compound	space group	case	measured	functional	remark	magnetization M [μB/atom]
BaCo2As2	#139	-	-	r²SCAN	-	0.18
CoCu2	#139	-	-	GGA-PBEsol	-	0.53
Mg3Au	-	(0001) thin film, about 8 Å thick, with manganese in place of the outermost magnesium	-	LDA	-	1.03
FePd (iron palladium)	#166	(10-10) face, thickness t = 4.7 Å	-	GGA-PBE	-	1.67
CoNiO4	#10	2D sheet, thickness of 3 layers	-	GGA-PBEsol	-	0.16
Mn2Fe3 (001) surface	#12	thickness t = 8.8 Å	-	GGA-PBEsol	-	2.05
Fe2Co2Ni	#44	-	-	GGA-PBEsol	-	1.82
Cs2MnHF5	I4mm	-	-	GGA-PBE	-	0.33
MnSb	-	(11-20) film, about 8 Å thick, with Ti for the outermost Mn	-	r²SCAN	-	1.19
Fe2TeSO8F2	#5	-	-	GGA-PBEsol	not the ground state	0.71
FeSe	-	(10-10) film, about 10 Å thick	-	LDA	-	1.02
tetragonal iron(II) telluride	#129	-	-	r2SCAN+rVV10	-	1.22
orthorhombic MnCoSi	Pnma	(010) surface, 3.6 Å film	-	GGA-PBEsol	-	1.47
AgCrTe2 (11-20) surface	#160	thickness t = 6.2 Å	-	r²SCAN	-	0.75
CoAg (11-20) surface	#187	thickness t = 5.3 Å	-	optB88-vdW	-	0.83
Cr2SeTe	#99	-	-	GGA-PBE	-	0.14
L10 iron platinum (110) surface	#123	thickness t = 9.5 Å	-	GGA-PBE	-	1.70
WVO4	#65	-	-	GGA-PBE	-	0.35
Ni3Fe	#139	-	Ni3Fe (Pm-3m): saturation moment per atom = 1.183 μB (magnetic induction)	GGA-PBEsol	-	1.13
CrSiTe3 (chromium silicon telluride)	#148	2D sheet, thickness of 3 layers	-	LDA	-	0.60
Cr2SOBr2	-	sheet	-	GGA-PBEsol	-	1.00
Pd (palladium)	-	(10-10) thin film, about 9 Å thick, with nickel in place of the outermost palladium	-	WC	-	0.52
Sr2FeO4	#139	-	-	GGA-PBE	-	0.47
MnSe	P63/mmc	(10-10) surface, 13.1 Å film	-	GGA-PBE	not the ground state	2.08